AlGaO₃ (R3c), under biaxial strain of +1.2% in the (0001) plane | r²SCAN | hole mass (harmonic mean over directions) 1.656 m_e | energy relative to the unstrained cell 4.431 meV/atom | mean in-plane stress, positive in tension 6.440 GPa
ordered AlP₀.₅As₀.₅ (P3m1) | r²SCAN | calculated smallest direct gap 2.255 eV
SbAgSn₂Al₂ (P-6m2), at a pressure of 6 GPa | GGA-PBE (remark: doubtful) | density of states within about 0.2 eV of the Fermi level 0.340 states/eV per atom
MnFe2Co (Cmmm), +4.5% biaxial strain in the (100) plane, other dimensions held | GGA-PBEsol (remark: doubtful) | energy relative to the unstrained cell 59.67 meV/atom
Hf₄WC₅ (R-3m), under biaxial strain of +0.5% in the (0001) plane | GGA-PBEsol | volume 11.8 Å³ per atom
CoNiSi₂ (Pmn2₁) | GGA-PBEsol | density 6.222 g/cm³ | mean distance to the nearest neighbour 2.256 Å | lattice constant a 3.135 Å | lattice constant b 5.170 Å | lattice constant c 5.725 Å | mean distance from the Si site to its 8 nearest neighbours 2.386 Å
BaSrTi₂O₆ (Cm), [100]–[010] shear strain: +4.5% | r²SCAN (remark: doubtful) | hole mass (harmonic mean over directions) 1.235 m_e
anti-K2NiF4-type Ca₄Sb₂O | GGA-PBEsol | volume 24.8 Å³ per atom [experimental value: volume = 25.53 Å³/atom (diffraction)]
InAlTe3 (P63/mmc) | GGA-PBE (remark: doubtful) | density of states within about 0.2 eV of the Fermi level 0.120 states/eV per atom
Li₂FeNiO₄ (I-4m2), under biaxial strain of -1.6% in the (110) plane | GGA-PBEsol | spin polarisation near the Fermi level -50.95 % | largest spin moment on one atom 2.666 μB | energy relative to the unstrained cell 3.794 meV/atom | mean in-plane stress, positive in tension -4.366 GPa
spinel FeCr₂O₄ | GGA-PBE (remark: doubtful) | density of states within about 0.4 eV of the Fermi level 0.423 states/eV per atom | spin polarisation near the Fermi level 88.98 %
GeSi₂ (P-3m1), under biaxial strain of +1.2% in the (0001) plane | Tersoff (force field) | lowest optical phonon at the zone centre (negative if imaginary) 110.3 cm⁻¹
ordered Ge₀.₂₅Si₀.₇₅O₂ (P3), under biaxial strain of -1.2% in the (0001) plane | GGA-PBEsol | volume 16.0 Å³ per atom
ZnTe (R3m) | DFT-LDA | volume 26.7 Å³ per atom [experimental value: ZnTe (F-43m): volume = 28.22 Å³/atom (diffraction)]
ordered AlP₀.₂₅As₀.₇₅ (Amm2) | GFN1-xTB (tight binding) | elastic Debye temperature 352.3 K
AgSbF₂Br₂ (Pmn2₁) | DFT-LDA (remark: doubtful: it includes the strain energy of another functional's geometry) | formation energy -1.38 eV per atom
Ge₂Sb₂SeTe₄ (Cm), under biaxial strain of +1.6% in the (001) plane | MACE-MPA-0 (machine-learned potential) | volume 32.0 Å³ per atom
GeSi5 (I-4m2), -0.5% biaxial strain in the (110) plane | GFN1-xTB (tight binding) | lowest optical phonon at the zone centre (negative if imaginary) 95.19 cm⁻¹
Nb₂MnCo₃ (P6₃/mmc) | GGA-PBEsol | net magnetic moment 0.25 μB per atom
Mn₂Ta₂O₇ (Fd-3m) | SevenNet-l3i5 (machine-learned potential) (remark: not the ground state) | volume 12.7 Å³ per atom
CuAlTi₂O₆ (R3), uniaxial ε_[1-100] = -3%, ε⊥ = 0 | GGA-PBE | energy relative to the unstrained cell 9.695 meV/atom | uniaxial stress, positive in tension -10.54 GPa
24R-ZnS, [0001] axis strained uniaxially by +2% | GGA-PBEsol | calculated smallest direct gap 1.993 eV [experimental value: unstrained ZnS (β, F-43m): band gap = 3.54 eV (300 K)]
B2 PtTi (Pm-3m) | GGA-PBE (remark: without LO-TO splitting) | highest zone-center phonon frequency 137 cm⁻¹
ZrAlC₂ (P4/mmm) | r²SCAN | volume 11.7 Å³ per atom
Pt₃NiSi₄ (Pm) | PET-OMat-S (machine-learned potential) | volume 14.5 Å³ per atom
HgAg₆Cl₈ (Fm-3m) | HSE06@PBE | calculated smallest direct gap 2.341 eV
W2Fe4ZnSn (R-3m), spins ferromagnetic | PW91 (remark: doubtful: it includes the strain energy of another functional's geometry) | formation energy 0.13 eV per atom
YInAlN₃ (P3m1) | HSEsol | calculated band gap 2.62 eV
Cu3Zn3OS5 (P3m1) | r²SCAN+D3(BJ) (remark: doubtful: it includes the strain energy of another functional's geometry) | formation energy -0.48 eV per atom
ordered Ga₀.₅Al₀.₅As (P3m1), (0001) in-plane biaxial strain of +4.5%, no out-of-plane cell relaxation | GGA-PBEsol | mean distance to the nearest neighbour 2.508 Å | shortest distance from As to its first shell of neighbours 2.504 Å | longest distance from As to its first shell of neighbours 2.550 Å
ordered Hf₀.₂₅Zr₀.₇₅N (P-3m1), ordered, space group P-3m1, 12% unlike pairs | PET-OMAD-S (machine-learned potential) | volume 11.6 Å³ per atom
ordered Zn₀.₅Cd₀.₅Se (P3m1) | GGA-PBEsol | bulk modulus 56 GPa